{"formula": "In2WO4", "sg": "P212121", "xc": "HSE06 hybrid DFT", "computed min. direct gap [eV]": 2.76}
{"formula": "InGa3O6", "sg": "Cm", "xc": "HSE06 hybrid DFT", "computed min. direct gap [eV]": 3.68, "computed Eg (with SOC) [eV]": 3.38, "measured": "(In0.25Ga0.75)2O3 (alloy): band gap 4.55 eV (film); In0.5Ga1.5O3 (alloy, monoclinic beta-Ga2O3 type (dominant), C2/m): band gap 4.55 eV (film)"}
{"formula": "sodium bismuth sulfide", "sg": "C2/c", "xc": "r2SCAN+rVV10", "computed min. direct gap [eV]": 1.13, "measured": "NaBiS2 (alloy, Fm-3m): band gap 1.4 eV (nanostructure, optical absorption)"}
{"formula": "GaTi2VO8", "sg": "P2/c", "xc": "HSE06 hybrid DFT", "computed min. direct gap [eV]": 3.35, "computed Eg (with SOC) [eV]": 3.24}
{"formula": "alpha-lanthanum disulfide", "sg": "P21/c", "xc": "HSE06 hybrid DFT", "computed min. direct gap [eV]": 1.78, "computed Eg (with SOC) [eV]": 1.26}
{"formula": "Ag2MgHfO4", "sg": "P2/m", "xc": "r2SCAN meta-GGA", "computed min. direct gap [eV]": 2.42}
{"formula": "Sn2GeSi", "sg": "I-42d", "xc": "HSE06 hybrid DFT", "computed min. direct gap [eV]": 0.59, "computed Eg (with SOC) [eV]": 0.46}
{"formula": "potassium selenide", "sg": "Pnma", "xc": "HSE06 hybrid DFT", "computed min. direct gap [eV]": 2.86, "density [g/cm^3]": 2.52, "ΔE vs. competing phases [meV atom⁻¹]": 26, "measured": "K2Se (cubic, Fm-3m): density 2.29 g/cm³ (298 K)"}
{"formula": "HgCd3O4", "sg": "Pmn21", "xc": "HSE06 hybrid DFT", "computed min. direct gap [eV]": 0.60}
{"formula": "Li2CaTiO4", "sg": "Pmn21", "xc": "HSE06 hybrid DFT", "computed min. direct gap [eV]": 6.66}
{"formula": "Ca7Mg2Sb2Te6", "sg": "R-3m", "xc": "HSE06 hybrid DFT", "computed min. direct gap [eV]": 0.78, "computed Eg (with SOC) [eV]": 0.58}
{"formula": "Sc2TeS2", "sg": "Immm", "xc": "HSE06 hybrid DFT", "computed min. direct gap [eV]": 2.07}
{"formula": "InGa4Sb5", "sg": "I-4", "xc": "HSE06 hybrid DFT", "computed min. direct gap [eV]": 0.62, "computed Eg (with SOC) [eV]": 0.37, "density [g/cm^3]": 5.54, "ΔE vs. competing phases [meV atom⁻¹]": 7}
{"formula": "HgCdSi2As4", "sg": "I-4", "xc": "HSE06 hybrid DFT", "computed min. direct gap [eV]": 0.97}
{"formula": "Rb2KInSb2", "sg": "Ibam", "xc": "r2SCAN meta-GGA", "computed min. direct gap [eV]": 1.14, "computed Eg (with SOC) [eV]": 1.01}
{"formula": "lanthanum hafnate pyrochlore", "xc": "HSE06 hybrid DFT", "computed min. direct gap [eV]": 5.95, "computed Eg (with SOC) [eV]": 5.87, "density [g/cm^3]": 7.95, "ΔE vs. competing phases [meV atom⁻¹]": -66, "measured": "density 7.84 g/cm³ (pyrochlore); La2Hf2O7 (pyrochlore, Fd-3m): optical gap 5.55 eV (film, indirect, annealed at 950 C, transmittance Tauc plot)"}
{"formula": "Al3F11", "sg": "C2/m", "xc": "HSE06 hybrid DFT", "computed min. direct gap [eV]": 6.94}
{"formula": "MgSiO3", "sg": "Pmma", "xc": "HSE06 hybrid DFT", "computed min. direct gap [eV]": 6.59, "measured": "MgSiO3 (enstatite, Pbca): band gap 8.8 eV (300 K, normal-incidence specular reflectance)"}
{"formula": "LiAlSnSiN4", "sg": "I-4", "xc": "HSE06 hybrid DFT", "computed min. direct gap [eV]": 4.02}
{"formula": "CrVO4-type indium phosphate", "sg": "Cmcm", "xc": "HSE06 hybrid DFT", "computed min. direct gap [eV]": 4.75}
{"formula": "Ba2MgH6", "sg": "P63mc", "xc": "HSE06 hybrid DFT", "computed min. direct gap [eV]": 4.35, "computed Eg (with SOC) [eV]": 3.94}
{"formula": "NaHg2AlO4", "sg": "P42/mcm", "xc": "HSE06 hybrid DFT", "computed min. direct gap [eV]": 3.59}
{"formula": "copper(II) chromate", "sg": "Pnma", "xc": "HSE06 hybrid DFT", "computed min. direct gap [eV]": 2.98}
{"formula": "In4AsP3", "sg": "I-42m", "xc": "HSE06+D3", "computed min. direct gap [eV]": 1.34, "computed Eg (with SOC) [eV]": 1.28, "density [g/cm^3]": 5.13, "ΔE vs. competing phases [meV atom⁻¹]": 4}
{"formula": "CuGaO2", "sg": "Pna21", "xc": "HSE06 hybrid DFT", "computed min. direct gap [eV]": 1.55, "measured": "optical gap 1.47 eV (at an unstated temperature, by diffuse reflectance, on a powder)"}
{"formula": "Li3In2AlTe6", "sg": "I-42d", "xc": "HSE06 hybrid DFT", "computed min. direct gap [eV]": 2.55, "computed Eg (with SOC) [eV]": 2.27}
{"formula": "Rb11Cu4Nb5Te20", "sg": "P1", "xc": "r2SCAN+rVV10", "computed min. direct gap [eV]": 1.18}
{"formula": "gadolinium vanadate", "sg": "I41/amd", "xc": "HSE06 hybrid DFT", "computed min. direct gap [eV]": 4.62, "density [g/cm^3]": 5.48, "ΔE vs. competing phases [meV atom⁻¹]": -209, "measured": "density 5.48 g/cm³ (zircon, single crystal)"}
{"formula": "Ca3B2P4", "sg": "C2/c", "xc": "HSE06 hybrid DFT", "computed min. direct gap [eV]": 1.24}
{"formula": "tetragonal BaO2", "sg": "I4/mmm", "xc": "PBE0", "computed min. direct gap [eV]": 4.48, "density [g/cm^3]": 5.67, "ΔE vs. competing phases [meV atom⁻¹]": -207, "measured": "density 5.43 g/cm³ (tetragonal)"}
{"formula": "Li24Zr15N28", "sg": "P3", "xc": "r2SCANh", "computed min. direct gap [eV]": 2.55, "computed Eg (with SOC) [eV]": 2.16, "density [g/cm^3]": 4.53, "ΔE vs. competing phases [meV atom⁻¹]": 32}
{"formula": "Lu2TeSIBr", "sg": "P21/m", "xc": "HSE06 hybrid DFT", "computed min. direct gap [eV]": 2.48, "density [g/cm^3]": 5.12, "ΔE vs. competing phases [meV atom⁻¹]": 7}